BaSrCdPBi in Cmc21, (100) surface, 4.6 Å film by vdW-DF-cx → calculated VBM–CBM gap 0.5 eV
KNa2P in Fm-3m, (110) surface, 5.1 Å film by GGA-PBEsol → calculated VBM–CBM gap 0.2 eV
Cu2Pt3W in #123, (1 1 0) facet, 7.8 Å thick film by HSE06 → calculated VBM–CBM gap 0.0 eV
La2Au4Ag3 in Fmmm, (001) surface, 14.5 Å film by HSE06 → calculated VBM–CBM gap 0.0 eV
Bi4Ca4O8ICl3 in #8 by HSE06 → calculated VBM–CBM gap 4.4 eV
SnGa2Al3La3O14 in #150 by GW (G0W0 from r2SCAN) → calculated VBM–CBM gap 6.0 eV
Hf2NiCu3Ga2 in P3m1, (11-20) surface, 10.3 Å film by HSEsol → calculated VBM–CBM gap 0.0 eV
Ni2PdP in #63 by HSE03 → calculated VBM–CBM gap 0.0 eV
Ca2Pd2Cu in Fdd2, (100) surface, 4.8 Å film by vdW-DF-cx → calculated VBM–CBM gap 0.0 eV
Au6Cu5In, (001) film, about 13 Å thick ({110} on the underlying cubic axes) by HSE06 → calculated VBM–CBM gap 0.0 eV
Pt3Co2 in #139, (1 1 0) facet, 3.8 Å thick film by HSE06 → calculated VBM–CBM gap 0.0 eV
BaPdAgZn in R3m, (11-20) surface, 11.2 Å film by HSE06 → calculated VBM–CBM gap 0.0 eV
Cu3Sr in #194 by HISS → calculated VBM–CBM gap 0.0 eV
Ti2Hf2N3 in #12, (0 0 1) facet, 5.1 Å thick film by HSE06 → calculated VBM–CBM gap 0.0 eV
MgSeO4 in I-4, (100) surface, 13.5 Å film by HSE06 → calculated VBM–CBM gap 5.3 eV
Hf2ZrW3N6 in P3 by HSE06 → calculated VBM–CBM gap 0.0 eV
Al3Rh in #194, (0001) facet, 15.5 Å thick film by WC → calculated VBM–CBM gap 0.0 eV
CoPTe in #14, (0 0 1) facet, 11.5 Å thick film by HSE06 → calculated VBM–CBM gap 0.4 eV
InTe-I by r2SCAN-L → calculated VBM–CBM gap 0.2 eV [measured: band gap 0.22 eV (polycrystal, optical absorption)]
HfFeGe in P4/nmm, (001) surface, 12.4 Å film by HSE06 → calculated VBM–CBM gap 0.0 eV
ordered YGa0.2Al0.8 in #123, (1 1 0) facet, 10.1 Å thick film by HSE12s → calculated VBM–CBM gap 0.0 eV
Ni3Sn in P63/mmc by GGA-PBEsol → calculated VBM–CBM gap 0.0 eV [measured: band gap 0 eV (metallic, no gap)]
BiSnNi, (11-20)-cut slab, roughly 8 angstroms thick, using the ordered phase's crystallographic axes, outermost tin atoms replaced by antimony by HISS → calculated VBM–CBM gap 0.0 eV
GaAg3Sr in #107 by HSE06 → calculated VBM–CBM gap 0.0 eV